Simulation summary

We ran r2SCAN on Sr₆CdZr(BO₃)₆ in R3̄, No. 148 and found that its lattice thermal conductivity κa at 300 K from r2SCAN BTE calculations is 1.38 W m-1 K-1, its lattice thermal cond. κ_latt ∥ b (T = 300 K, r2SCAN, Boltzmann eq.) is 1.38 W m-1 K-1, its lattice thermal conductivity along the c axis at 300 K (BTE, r2SCAN) is 1.62 W m-1 K-1, its phonon MFP at 50% of cumulative κL at 300 K from the Boltzmann transport equation with r2SCAN is 15.7 nm, its average lattice thermal conductivity κL at 300 K without isotope scattering (Boltzmann transport equation, r2SCAN) is 1.47 W m-1 K-1 and its proportion of heat-carrying phonon scattering due to four-phonon interactions in an r2SCAN BTE calculation at 300 K is 10.7 %.

We ran r²SCAN+rVV10 on chalcopyrite MgSiAs₂ and found that its lattice thermal conductivity κa at 300 K from r2SCAN BTE calculations is 19.69 W m-1 K-1, its lattice thermal cond. κ_latt ∥ b (T = 300 K, r2SCAN, Boltzmann eq.) is 19.69 W m-1 K-1, its lattice thermal conductivity along the c axis at 300 K (BTE, r2SCAN) is 19.88 W m-1 K-1, its phonon MFP at 50% of cumulative κL at 300 K from the Boltzmann transport equation with r2SCAN is 220.3 nm, its average lattice thermal conductivity κL at 300 K without isotope scattering (Boltzmann transport equation, r2SCAN) is 19.98 W m-1 K-1 and its proportion of heat-carrying phonon scattering due to four-phonon interactions in an r2SCAN BTE calculation at 300 K is 10.7 %.

When CaCdZn₂O₄ in I4̄2m, No. 121 is calculated with r2SCAN, the lattice thermal conductivity κa at 300 K from r2SCAN BTE calculations is 11.32 W m-1 K-1, the lattice thermal cond. κ_latt ∥ b (T = 300 K, r2SCAN, Boltzmann eq.) is 11.32 W m-1 K-1, the lattice thermal conductivity along the c axis at 300 K (BTE, r2SCAN) is 7.14 W m-1 K-1, the phonon MFP at 50% of cumulative κL at 300 K from the Boltzmann transport equation with r2SCAN is 35.9 nm, the average lattice thermal conductivity κL at 300 K without isotope scattering (Boltzmann transport equation, r2SCAN) is 10.25 W m-1 K-1 and the proportion of heat-carrying phonon scattering due to four-phonon interactions in an r2SCAN BTE calculation at 300 K is 9.0 %.

We ran r2SCAN on Nd₂O₂S in P3̄m1, No. 164 and found that its lattice thermal conductivity κa at 300 K from r2SCAN BTE calculations is 15.62 W m-1 K-1, its lattice thermal cond. κ_latt ∥ b (T = 300 K, r2SCAN, Boltzmann eq.) is 15.62 W m-1 K-1, its lattice thermal conductivity along the c axis at 300 K (BTE, r2SCAN) is 10.92 W m-1 K-1, its phonon MFP at 50% of cumulative κL at 300 K from the Boltzmann transport equation with r2SCAN is 74.3 nm, its average lattice thermal conductivity κL at 300 K without isotope scattering (Boltzmann transport equation, r2SCAN) is 14.42 W m-1 K-1 and its proportion of heat-carrying phonon scattering due to four-phonon interactions in an r2SCAN BTE calculation at 300 K is 4.0 %.

When NdScI₃ in C2/m, No. 12 is calculated with r²SCAN+rVV10, the lattice thermal conductivity κa at 300 K from r2SCAN BTE calculations is 0.58 W m-1 K-1, the lattice thermal cond. κ_latt ∥ b (T = 300 K, r2SCAN, Boltzmann eq.) is 3.43 W m-1 K-1, the lattice thermal conductivity along the c axis at 300 K (BTE, r2SCAN) is 0.94 W m-1 K-1, the phonon MFP at 50% of cumulative κL at 300 K from the Boltzmann transport equation with r2SCAN is 21.9 nm, the average lattice thermal conductivity κL at 300 K without isotope scattering (Boltzmann transport equation, r2SCAN) is 1.84 W m-1 K-1 and the proportion of heat-carrying phonon scattering due to four-phonon interactions in an r2SCAN BTE calculation at 300 K is 6.0 %.

We ran r2SCAN on Y₂Te₃ in Fddd, No. 70 and found that its lattice thermal conductivity κa at 300 K from r2SCAN BTE calculations is 2.60 W m-1 K-1, its lattice thermal cond. κ_latt ∥ b (T = 300 K, r2SCAN, Boltzmann eq.) is 2.78 W m-1 K-1, its lattice thermal conductivity along the c axis at 300 K (BTE, r2SCAN) is 2.54 W m-1 K-1, its phonon MFP at 50% of cumulative κL at 300 K from the Boltzmann transport equation with r2SCAN is 70.7 nm, its average lattice thermal conductivity κL at 300 K without isotope scattering (Boltzmann transport equation, r2SCAN) is 2.66 W m-1 K-1 and its proportion of heat-carrying phonon scattering due to four-phonon interactions in an r2SCAN BTE calculation at 300 K is 5.0 %.

We ran r2SCAN on Mg₃CdS₄ in P4̄3m, No. 215 and found that its lattice thermal conductivity κa at 300 K from r2SCAN BTE calculations is 12.69 W m-1 K-1, its lattice thermal cond. κ_latt ∥ b (T = 300 K, r2SCAN, Boltzmann eq.) is 12.69 W m-1 K-1, its lattice thermal conductivity along the c axis at 300 K (BTE, r2SCAN) is 12.69 W m-1 K-1, its phonon MFP at 50% of cumulative κL at 300 K from the Boltzmann transport equation with r2SCAN is 87.6 nm, its average lattice thermal conductivity κL at 300 K without isotope scattering (Boltzmann transport equation, r2SCAN) is 13.12 W m-1 K-1 and its proportion of heat-carrying phonon scattering due to four-phonon interactions in an r2SCAN BTE calculation at 300 K is 11.7 %.

We ran r²SCAN+rVV10 on RbLiMnTe2 in I-4m2 (remark: without scattering by spins) and found that its lattice thermal conductivity κa at 300 K from r2SCAN BTE calculations is 2.22 W m-1 K-1, its lattice thermal cond. κ_latt ∥ b (T = 300 K, r2SCAN, Boltzmann eq.) is 2.22 W m-1 K-1, its lattice thermal conductivity along the c axis at 300 K (BTE, r2SCAN) is 1.00 W m-1 K-1, its average lattice thermal conductivity κL at 300 K without isotope scattering (Boltzmann transport equation, r2SCAN) is 1.84 W m-1 K-1 and its lattice contribution to the thermal conductivity at 300 K, maximized over direction (Boltzmann equation, r2SCAN functional) is 2.22 W m-1 K-1.

When Ga₄SnSb₂Te in I4̄2m, No. 121 is calculated with r²SCAN+rVV10, the lattice thermal conductivity κa at 300 K from r2SCAN BTE calculations is 14.91 W m-1 K-1, the lattice thermal cond. κ_latt ∥ b (T = 300 K, r2SCAN, Boltzmann eq.) is 14.91 W m-1 K-1, the lattice thermal conductivity along the c axis at 300 K (BTE, r2SCAN) is 13.34 W m-1 K-1, the phonon MFP at 50% of cumulative κL at 300 K from the Boltzmann transport equation with r2SCAN is 186.2 nm, the average lattice thermal conductivity κL at 300 K without isotope scattering (Boltzmann transport equation, r2SCAN) is 14.64 W m-1 K-1 and the proportion of heat-carrying phonon scattering due to four-phonon interactions in an r2SCAN BTE calculation at 300 K is 13.0 %.

We ran r²SCAN+rVV10 on Zn₃BeTe₄ in P4̄3m, No. 215 and found that its lattice thermal conductivity κa at 300 K from r2SCAN BTE calculations is 16.42 W m-1 K-1, its lattice thermal cond. κ_latt ∥ b (T = 300 K, r2SCAN, Boltzmann eq.) is 16.42 W m-1 K-1, its lattice thermal conductivity along the c axis at 300 K (BTE, r2SCAN) is 16.42 W m-1 K-1, its phonon MFP at 50% of cumulative κL at 300 K from the Boltzmann transport equation with r2SCAN is 285.4 nm, its average lattice thermal conductivity κL at 300 K without isotope scattering (Boltzmann transport equation, r2SCAN) is 17.26 W m-1 K-1 and its proportion of heat-carrying phonon scattering due to four-phonon interactions in an r2SCAN BTE calculation at 300 K is 15.7 %.

When CaMg₂As₂ in P3̄m1, No. 164 is calculated with r2SCAN, the lattice thermal conductivity κa at 300 K from r2SCAN BTE calculations is 7.32 W m-1 K-1, the lattice thermal cond. κ_latt ∥ b (T = 300 K, r2SCAN, Boltzmann eq.) is 7.32 W m-1 K-1, the lattice thermal conductivity along the c axis at 300 K (BTE, r2SCAN) is 5.97 W m-1 K-1, the phonon MFP at 50% of cumulative κL at 300 K from the Boltzmann transport equation with r2SCAN is 26.3 nm, the average lattice thermal conductivity κL at 300 K without isotope scattering (Boltzmann transport equation, r2SCAN) is 6.97 W m-1 K-1 and the proportion of heat-carrying phonon scattering due to four-phonon interactions in an r2SCAN BTE calculation at 300 K is 7.1 %.

When Li2ZnSnS4 in Pc is calculated with r2SCAN, the lattice thermal conductivity κa at 300 K from r2SCAN BTE calculations is 8.79 W m-1 K-1, the lattice thermal cond. κ_latt ∥ b (T = 300 K, r2SCAN, Boltzmann eq.) is 7.68 W m-1 K-1, the lattice thermal conductivity along the c axis at 300 K (BTE, r2SCAN) is 7.82 W m-1 K-1, the phonon MFP at 50% of cumulative κL at 300 K from the Boltzmann transport equation with r2SCAN is 116.4 nm, the average lattice thermal conductivity κL at 300 K without isotope scattering (Boltzmann transport equation, r2SCAN) is 8.05 W m-1 K-1 and the proportion of heat-carrying phonon scattering due to four-phonon interactions in an r2SCAN BTE calculation at 300 K is 10.8 %.

We ran r2SCAN on Sr₂Ca₂As₂O in I4/mmm, No. 139 and found that its lattice thermal conductivity κa at 300 K from r2SCAN BTE calculations is 4.29 W m-1 K-1, its lattice thermal cond. κ_latt ∥ b (T = 300 K, r2SCAN, Boltzmann eq.) is 4.29 W m-1 K-1, its lattice thermal conductivity along the c axis at 300 K (BTE, r2SCAN) is 3.04 W m-1 K-1, its phonon MFP at 50% of cumulative κL at 300 K from the Boltzmann transport equation with r2SCAN is 23.3 nm, its average lattice thermal conductivity κL at 300 K without isotope scattering (Boltzmann transport equation, r2SCAN) is 3.90 W m-1 K-1 and its proportion of heat-carrying phonon scattering due to four-phonon interactions in an r2SCAN BTE calculation at 300 K is 13.0 %.

When GaSi₂As in I4̄2d, No. 122 is calculated with r²SCAN+rVV10, the lattice thermal conductivity κa at 300 K from r2SCAN BTE calculations is 80.33 W m-1 K-1, the lattice thermal cond. κ_latt ∥ b (T = 300 K, r2SCAN, Boltzmann eq.) is 80.33 W m-1 K-1, the lattice thermal conductivity along the c axis at 300 K (BTE, r2SCAN) is 66.34 W m-1 K-1, the phonon MFP at 50% of cumulative κL at 300 K from the Boltzmann transport equation with r2SCAN is 452.2 nm, the average lattice thermal conductivity κL at 300 K without isotope scattering (Boltzmann transport equation, r2SCAN) is 80.91 W m-1 K-1 and the proportion of heat-carrying phonon scattering due to four-phonon interactions in an r2SCAN BTE calculation at 300 K is 14.8 %.

We ran r2SCAN on LaBiSe in P4/nmm (remark: without scattering by electrons; metallic, and in good metals electrons carry most of the heat; the lattice part leaves out scattering by electrons, so may be too high) and found that its lattice thermal conductivity κa at 300 K from r2SCAN BTE calculations is 6.14 W m-1 K-1, its lattice thermal cond. κ_latt ∥ b (T = 300 K, r2SCAN, Boltzmann eq.) is 6.14 W m-1 K-1, its lattice thermal conductivity along the c axis at 300 K (BTE, r2SCAN) is 1.73 W m-1 K-1, its average lattice thermal conductivity κL at 300 K without isotope scattering (Boltzmann transport equation, r2SCAN) is 4.71 W m-1 K-1 and its lattice contribution to the thermal conductivity at 300 K, maximized over direction (Boltzmann equation, r2SCAN functional) is 6.14 W m-1 K-1.

When tungstenite (WS₂) in P6₃/mmc, No. 194 is calculated with r²SCAN+rVV10, the lattice thermal conductivity κa at 300 K from r2SCAN BTE calculations is 200.30 W m-1 K-1, the lattice thermal cond. κ_latt ∥ b (T = 300 K, r2SCAN, Boltzmann eq.) is 200.30 W m-1 K-1, the lattice thermal conductivity along the c axis at 300 K (BTE, r2SCAN) is 3.87 W m-1 K-1, the phonon MFP at 50% of cumulative κL at 300 K from the Boltzmann transport equation with r2SCAN is 370.2 nm, the average lattice thermal conductivity κL at 300 K without isotope scattering (Boltzmann transport equation, r2SCAN) is 183.87 W m-1 K-1 and the proportion of heat-carrying phonon scattering due to four-phonon interactions in an r2SCAN BTE calculation at 300 K is 4.8 %. In the lab, WS2 (P63/mmc) shows a thermal conductivity of 124 W/(m K) (in the basal plane, 295 K) and a thermal conductivity of 2.9 W/(m K) (along c, 295 K, frequency-domain thermoreflectance).

When t-ZrO₂ is calculated with r2SCAN, the lattice thermal conductivity κa at 300 K from r2SCAN BTE calculations is 6.08 W m-1 K-1, the lattice thermal cond. κ_latt ∥ b (T = 300 K, r2SCAN, Boltzmann eq.) is 6.08 W m-1 K-1, the lattice thermal conductivity along the c axis at 300 K (BTE, r2SCAN) is 4.41 W m-1 K-1, the phonon MFP at 50% of cumulative κL at 300 K from the Boltzmann transport equation with r2SCAN is 3.0 nm, the average lattice thermal conductivity κL at 300 K without isotope scattering (Boltzmann transport equation, r2SCAN) is 5.55 W m-1 K-1 and the proportion of heat-carrying phonon scattering due to four-phonon interactions in an r2SCAN BTE calculation at 300 K is 11.8 %. Experimentally, ZrO2 (P42/nmc) has a thermal conductivity of 3 W/(m K) (tetragonal, ceramic, yttria-stabilised (Y-TZP)) and a thermal conductivity of 2.5 W/(m K) (tetragonal, ceramic, 293 K, Y2O3-stabilised (Y-TZP)).

When RbVO₃ in Pbcm, No. 57 is calculated with r²SCAN+rVV10, the lattice thermal conductivity κa at 300 K from r2SCAN BTE calculations is 0.77 W m-1 K-1, the lattice thermal cond. κ_latt ∥ b (T = 300 K, r2SCAN, Boltzmann eq.) is 1.24 W m-1 K-1, the lattice thermal conductivity along the c axis at 300 K (BTE, r2SCAN) is 2.04 W m-1 K-1, the phonon MFP at 50% of cumulative κL at 300 K from the Boltzmann transport equation with r2SCAN is 2.4 nm, the average lattice thermal conductivity κL at 300 K without isotope scattering (Boltzmann transport equation, r2SCAN) is 1.36 W m-1 K-1 and the proportion of heat-carrying phonon scattering due to four-phonon interactions in an r2SCAN BTE calculation at 300 K is 31.5 %.

When KSmS₂ in R3̄m, No. 166 is calculated with r2SCAN, the lattice thermal conductivity κa at 300 K from r2SCAN BTE calculations is 4.96 W m-1 K-1, the lattice thermal cond. κ_latt ∥ b (T = 300 K, r2SCAN, Boltzmann eq.) is 4.96 W m-1 K-1, the lattice thermal conductivity along the c axis at 300 K (BTE, r2SCAN) is 2.28 W m-1 K-1, the phonon MFP at 50% of cumulative κL at 300 K from the Boltzmann transport equation with r2SCAN is 21.3 nm, the average lattice thermal conductivity κL at 300 K without isotope scattering (Boltzmann transport equation, r2SCAN) is 4.17 W m-1 K-1 and the proportion of heat-carrying phonon scattering due to four-phonon interactions in an r2SCAN BTE calculation at 300 K is 7.8 %.

When chalcopyrite LiAlTe₂ is calculated with r²SCAN+rVV10, the lattice thermal conductivity κa at 300 K from r2SCAN BTE calculations is 5.65 W m-1 K-1, the lattice thermal cond. κ_latt ∥ b (T = 300 K, r2SCAN, Boltzmann eq.) is 5.65 W m-1 K-1, the lattice thermal conductivity along the c axis at 300 K (BTE, r2SCAN) is 7.60 W m-1 K-1, the phonon MFP at 50% of cumulative κL at 300 K from the Boltzmann transport equation with r2SCAN is 78.8 nm, the average lattice thermal conductivity κL at 300 K without isotope scattering (Boltzmann transport equation, r2SCAN) is 6.57 W m-1 K-1 and the proportion of heat-carrying phonon scattering due to four-phonon interactions in an r2SCAN BTE calculation at 300 K is 15.2 %.

We ran r2SCAN on PbGe4O9 in C2 and found that its lattice thermal conductivity κa at 300 K from r2SCAN BTE calculations is 3.24 W m-1 K-1, its lattice thermal cond. κ_latt ∥ b (T = 300 K, r2SCAN, Boltzmann eq.) is 2.44 W m-1 K-1, its lattice thermal conductivity along the c axis at 300 K (BTE, r2SCAN) is 4.89 W m-1 K-1, its phonon MFP at 50% of cumulative κL at 300 K from the Boltzmann transport equation with r2SCAN is 8.6 nm, its average lattice thermal conductivity κL at 300 K without isotope scattering (Boltzmann transport equation, r2SCAN) is 3.45 W m-1 K-1 and its proportion of heat-carrying phonon scattering due to four-phonon interactions in an r2SCAN BTE calculation at 300 K is 6.9 %.

We ran r2SCAN on Al₂SiSe in I4̄2d, No. 122 and found that its lattice thermal conductivity κa at 300 K from r2SCAN BTE calculations is 18.44 W m-1 K-1, its lattice thermal cond. κ_latt ∥ b (T = 300 K, r2SCAN, Boltzmann eq.) is 18.44 W m-1 K-1, its lattice thermal conductivity along the c axis at 300 K (BTE, r2SCAN) is 17.42 W m-1 K-1, its phonon MFP at 50% of cumulative κL at 300 K from the Boltzmann transport equation with r2SCAN is 118.7 nm, its average lattice thermal conductivity κL at 300 K without isotope scattering (Boltzmann transport equation, r2SCAN) is 18.95 W m-1 K-1 and its proportion of heat-carrying phonon scattering due to four-phonon interactions in an r2SCAN BTE calculation at 300 K is 7.6 %.

When LuAgSe₂ in P2₁2₁2₁, No. 19 is calculated with r2SCAN, the lattice thermal conductivity κa at 300 K from r2SCAN BTE calculations is 0.87 W m-1 K-1, the lattice thermal cond. κ_latt ∥ b (T = 300 K, r2SCAN, Boltzmann eq.) is 0.76 W m-1 K-1, the lattice thermal conductivity along the c axis at 300 K (BTE, r2SCAN) is 0.87 W m-1 K-1, the phonon MFP at 50% of cumulative κL at 300 K from the Boltzmann transport equation with r2SCAN is 25.7 nm, the average lattice thermal conductivity κL at 300 K without isotope scattering (Boltzmann transport equation, r2SCAN) is 0.84 W m-1 K-1 and the proportion of heat-carrying phonon scattering due to four-phonon interactions in an r2SCAN BTE calculation at 300 K is 17.8 %.

We ran r2SCAN on spinel Mg₂GeO₄ and found that its lattice thermal conductivity κa at 300 K from r2SCAN BTE calculations is 34.19 W m-1 K-1, its lattice thermal cond. κ_latt ∥ b (T = 300 K, r2SCAN, Boltzmann eq.) is 34.19 W m-1 K-1, its lattice thermal conductivity along the c axis at 300 K (BTE, r2SCAN) is 34.19 W m-1 K-1, its phonon MFP at 50% of cumulative κL at 300 K from the Boltzmann transport equation with r2SCAN is 116.6 nm, its average lattice thermal conductivity κL at 300 K without isotope scattering (Boltzmann transport equation, r2SCAN) is 35.71 W m-1 K-1 and its proportion of heat-carrying phonon scattering due to four-phonon interactions in an r2SCAN BTE calculation at 300 K is 2.5 %.